- BaSrPF (P4/nmm, #129): r2SCAN+D4 volume 28 Å³ per atom
- CaCuTeF (P4/nmm), -0.75% biaxial strain in the (001) plane: r2SCAN meta-GGA volume 19 Å³ per atom
- TaNbCu3Ti3 (P4mm, #99): HSE06 hybrid DFT volume 15 Å³ per atom
- Mg2Pd3Sn (P-3m1, #164): HSE12 volume 16 Å³ per atom
- Zr3MoPt2Si3 (Amm2, #38): HSE06 hybrid DFT volume 16 Å³ per atom
- CaAuLi (Cm, #8): PET-MAD-S 1.6 (machine-learned potential) volume 22 Å³ per atom
- CsScS2 (R-3m, #166): DFT (PBEsol) volume 25 Å³ per atom
- Sr3Ca3Pt3Ag2Au (C2, #5), (100) plane strained biaxially by +1.2%: r2SCAN meta-GGA volume 27 Å³ per atom
- CsKCd2SPo2 (Cm, #8), (001) plane strained biaxially by +2.4%: r2SCANh volume 38 Å³ per atom
- NaBiHf2O6 (R3, #146): HSE06 hybrid DFT volume 13 Å³ per atom
- MgHg2ZnSe4 (R3m, #160), uniaxial strain ε = +0.8% along [0001]: r2SCAN+SOC volume 27 Å³ per atom
- CsZnSb (P6_3/mmc, #194): DFT (PBEsol) volume 35 Å³ per atom
- 4H-germanium, (11-20) plane strained biaxially by +1.2%: SCAN volume 23 Å³ per atom [measured: unstrained Ge (Fd-3m): volume = 22.64 Å³/atom (298 K, diffraction)]
- TiRh4Al3 (P4/mmm): N12 volume 14 Å³ per atom
- YPt6Sb (P4/mmm, #123): HSE06 hybrid DFT volume 17 Å³ per atom
- Au2Pd2In (C2/m, #12): HSE06 hybrid DFT volume 17 Å³ per atom